crystal, symmetry, case, method, remark, result, observed
BiSnCoLa4, P21/m, "neutral Sn vacancy, 28-atom cell, from the pure elements", MACE-MPA-0 (machine-learned potential), -, defect formation enthalpy ΔHf 2.68 eV, -
lanthanum vanadate (LaVO4), I41/a, -, HISS+SOC, -, calculated band-gap energy 5.51 eV, "LaVO4 (monoclinic monazite, P21/c): band gap = 3.5 eV (powder)"
Al2CaSrO5, Cm, -, r2SCAN+rVV10, -, calculated band-gap energy 3.87 eV, -
Zr6SiGe5, C2, -, DFT (r2SCAN), -, average DOS within approximately ±0.4 eV of the Fermi level 0.348 states/eV per atom; mixing enthalpy with respect to Cmcm ZrSi and Cmcm ZrGe 3.933 meV per atom, -
MgZr4Cu, P4/mmm, "neutral Zr-on-Cu antisite, 24-atom cell", WC, -, average DOS within approximately ±0.4 eV of the Fermi level 1.053 states/eV per atom, -
ordered W0.5Mo0.5SeTe, C2/m, "atomically thin sheet, 2 layers", TASK, -, EA 2.97 eV, -
NiTiZr2, P4mm, -, DFT (r2SCAN), -, average DOS within approximately ±0.2 eV of the Fermi level 1.075 states/eV per atom; average vF 2.417 10⁵ m/s, -
AuNiPd2(11-20), R-3m, 6.9 Å film, AM05, doubtful: it includes the strain energy of another functional's geometry, E_surf 1.86 J/m², -